Simulation summary

GGA-PBE predicts that Ta2Nb2CrN5 (C2/m) has a net magnetic moment μ of 0.25 μB per atom.

rSCAN gives Au (gold) a D(E) averaged from about 0.2 eV below to about 0.2 eV above E_F of 0.269 states/eV per atom and an average v_F of 14.28 10⁵ m/s.

GGA-PBEsol gives MgHg2S2Se (P3m1) a lowest ω_opt(Γ) (< 0 if imaginary) of 23.50 cm^-1.

LDA gives VHI (P63/mmc) (at 8 GPa) a D(E) averaged from about 0.2 eV below to about 0.2 eV above E_F of 1.019 states/eV per atom, a spin polarization around the Fermi energy of 98.68 % and a largest local magnetic moment (spin contribution) of 2.481 μB.

PBE+U gives Sb2Fe2Ga2O9 (Pbam) a unit-cell parameter a of 8.221 Å, a b-axis length of 8.329 Å and a unit-cell edge length c of 6.002 Å.

SCAN predicts that luzonite-type InGa3P4 (P-43m) has a cell volume per atom of 21.7 Å^3/atom.

Measurements on AgSbS2 (phase not stated) find a formation enthalpy of -103 kJ/mol (298 K, EMF). GGA-PBE predicts that AgSbS2 (silver antimony disulfide) (R3m) has an enthalpy of formation of -0.13 eV per atom.

PET-MAD-S 1.6 (machine-learned potential) predicts that InGa2N3 (Cm) (uniaxially strained by -2% along [010]) has a cell volume per atom of 12.5 Å^3/atom.

PW91 gives a sheet of SnSe (-2% biaxial strain in its plane) a hole effective mass (harmonic mean over directions) of 0.097 m_0, a strain energy E_s of 7.366 meV atom⁻¹ and an average in-plane stress (tensile positive) of -1.212 N/m.

r²SCAN predicts that Cd2HgSSe2 (I-4m2) has a hole effective mass (harmonic mean over directions) of 0.156 m_0, a VRH shear modulus G of 15.16 GPa, an aggregate Young's modulus Y (VRH) of 41.58 GPa, a second-order elastic constant C11 of 79.97 GPa and a second-order elastic constant C12 of 34.12 GPa.

GFN1-xTB (tight binding) predicts that AlB3N4 (Imm2) (P = 6 GPa) (remark: doubtful) has a hole effective mass (harmonic mean over directions) of 1.327 m_0.

GGA-PBEsol predicts that RbAg2I3 (Cmcm) has a bulk elastic modulus of 13 GPa.

r²SCAN predicts that ordered Cd0.5Zn0.5Se0.5Te0.5 (P3m1) has a cell volume per atom of 28.7 Å^3/atom.

Experiment gives FePb2TaO6 (alloy, R3m) an ordered moment of 3.08 μB (for Fe, 10 K, neutron powder diffraction). rSCAN gives FePb2TaO6 (Pmna) (remark: not the ground state) a D(E) averaged from about 0.4 eV below to about 0.4 eV above E_F of 0.099 states/eV per atom, a spin polarization around the Fermi energy of -50.14 % and a largest local magnetic moment (spin contribution) of 4.019 μB.

r²SCAN+D4 predicts that CuGaSiO4 (Cc) ((001)-plane biaxial strain: +1%, cell clamped out of plane) has a strain energy E_s of 1.765 meV atom⁻¹ and a mean biaxial stress (tension positive) of 2.444 GPa.

GGA-PBEsol gives Mn2FeCo (Immm) (+2.4% biaxial strain in the (001) plane, other dimensions held) (remark: doubtful) a net magnetic moment μ of 1.72 μB per atom.

GGA-PBE predicts that Mg2Cd2S3Se (Cmmm) has a cell volume per atom of 20.2 Å^3/atom.

GGA-PBEsol gives ordered Ba0.5Sr0.5GeO3 (P4/mmm) an enthalpy of formation of -2.27 eV per atom.

GGA-PBEsol predicts that Ba3ZrTi2O9 (P4mm) (+0.5% uniaxial strain along [001]) has a cell volume per atom of 13.4 Å^3/atom.

GGA-PBEsol gives ordered In0.5GaAl0.5O3 (R3) a lowest ω_opt(Γ) (< 0 if imaginary) of 149.7 cm^-1.

GGA-PBE predicts that antifluorite rubidium(I) oxide (remark: without LO-TO splitting) has a highest-frequency Γ mode without LO–TO splitting of 158 cm^-1.

r²SCAN gives Al2NP (P-4m2) (on the lattice of Ga2NP) a VRH shear modulus G of 71.50 GPa, an aggregate Young's modulus Y (VRH) of 176.7 GPa, a second-order elastic constant C11 of 225.9 GPa, a second-order elastic constant C12 of 43.47 GPa and a second-order elastic constant C13 of 81.40 GPa.

PET-OMat-S (machine-learned potential) gives Ru3NiSi4 (Pm) (-1.2% (100) biaxial strain) a strain energy E_s of 3.862 meV atom⁻¹ and a mean biaxial stress (tension positive) of -3.910 GPa.

PBE+D3(BJ) gives MoTiS4 (P-3m1) a crystallographic density D_x of 4.245 g/cc, a mean nearest-neighbour distance of 2.409 Å, a unit-cell parameter a of 3.218 Å, a unit-cell edge length c of 23.73 Å and a mean bond length between the Ti site and its 6 nearest neighbours of 2.405 Å.

MACE-MPA-0 (machine-learned potential) gives La2FeAlO6 (C2/m) a lowest ω_opt(Γ) (< 0 if imaginary) of 58.83 cm^-1.

r²SCAN gives ordered ZnIn0.5Ga0.5AlO4 (Pm) a calculated bandgap of 2.33 eV.

PET-OMat-S (machine-learned potential) gives Li2AgBi (Fm-3m) a second-order elastic constant C11 of 28.30 GPa, a second-order elastic constant C12 of 37.01 GPa and a second-order elastic constant C44 of 27.28 GPa.

GGA-PBE gives LiNaTa2O6 (R3) a crystallographic density D_x of 6.931 g/cc, a mean nearest-neighbour distance of 2.001 Å, a unit-cell parameter a of 5.398 Å, a unit-cell edge length c of 13.89 Å and a mean bond length between the Na site and its 3 nearest neighbours of 2.321 Å.

r²SCAN gives AlBSb2 (R3m) a cell volume per atom of 23.8 Å^3/atom.

PET-OMat-S+D3(BJ) (machine-learned potential) predicts that ZrSn3S8 (R-3m) (-0.75% (0001) biaxial strain) has a lowest ω_opt(Γ) (< 0 if imaginary) of 14.97 cm^-1.

MACE-MPA-0+D3(BJ) (machine-learned potential) gives LaAlTe3 (P3m1) (remark: without LO-TO splitting) a highest-frequency Γ mode without LO–TO splitting of 358 cm^-1.

r²SCAN predicts that ordered KTa0.5Nb0.5O3 (Pm) has a cell volume per atom of 12.8 Å^3/atom.